[HSE06 hybrid DFT] SrAuP [Immm, No. 71], (100) facet, 6.4 Å thick film: work function φ = 3.63 eV
[HSE06 hybrid DFT] Ga2AlN3 [C2221], (110) surface, 8.5 Å film: theoretical E_g = 0.72 eV [experiment: Ga2AlN3 (alloy, P63mc): band gap 4.09 eV (film, photoluminescence peak)]
[DFT (PBEsol)] Nb2CuAl3 [P63/mmc, No. 194], (10-10) facet, 4.4 Å thick film: average DOS within approximately ±0.2 eV of the Fermi level = 0.957 states/eV per atom
[PET-MAD-S 1.6 (machine-learned potential)] Ta2NbSiC4 [P3m1, No. 156], (11-20) facet, 8.2 Å thick film: surface energy γ = 2.18 J/m^2
[HSE06 hybrid DFT] Ti8C3N4 [C2/m, No. 12], V_Ti^× (next to 3 C and 2 N), 30 atoms/cell: average DOS within approximately ±0.4 eV of the Fermi level = 0.226 states/eV per atom
[SG4] Ba2ZnHg3Al2Ge2 [C2, No. 5] (remark: doubtful: it includes the strain energy of another functional's geometry): BaZn2AlGe–BaHg2AlGe mixing energy (Imm2 endmembers as reference) = -14.75 meV per atom
[WC] SrPdF6 [R-3, No. 148], V_Sr^×, 32 atoms/cell: theoretical largest eigenvalue gap in the neighborhood of the Fermi level = 1.731 eV, theoretical energy separation between the highest filled and lowest empty states = 0.000 eV
[rev-vdW-DF2] ordered HfS0.8Se1.2 [P-1, No. 2], Te_S (site 2 of 2), 1 out of 8: substitution energy E_sub = 1.49 eV